Computed values

With r2SCAN, we obtain for AgMnF5 [C2/c] (remark: the magnetic order is undecided) a largest local moment of 2.40 μ_B, a spontaneous magnetization of 0.00 T and an energy gain of the FM state over the most stable alternative spin configuration of 0.0 meV per magnetic atom.
With PBE, we obtain for natisite-type VLi₂SiO₅ a largest local moment of 0.67 μ_B, a spontaneous magnetization of 0.00 T and an energy gain of the FM state over the most stable alternative spin configuration of -1.6 meV per magnetic atom. In the lab, VLi2SiO5 (P4/nmm) shows an ordered moment of 0.55 μB (powder, for V, 1.5 K, polarised neutron diffraction).
With r2SCAN+U, we obtain for CrFe₄Ba₃O₁₂ [C2] a largest local moment of 3.65 μ_B, a spontaneous magnetization of 0.00 T and an energy gain of the FM state over the most stable alternative spin configuration of -317.6 meV per magnetic atom.
Calculations on LiFeF4 [I41md] with HSE06 yield a largest local moment of 4.06 μ_B, a spontaneous magnetization of 0.00 T and an energy gain of the FM state over the most stable alternative spin configuration of -41 meV per magnetic atom.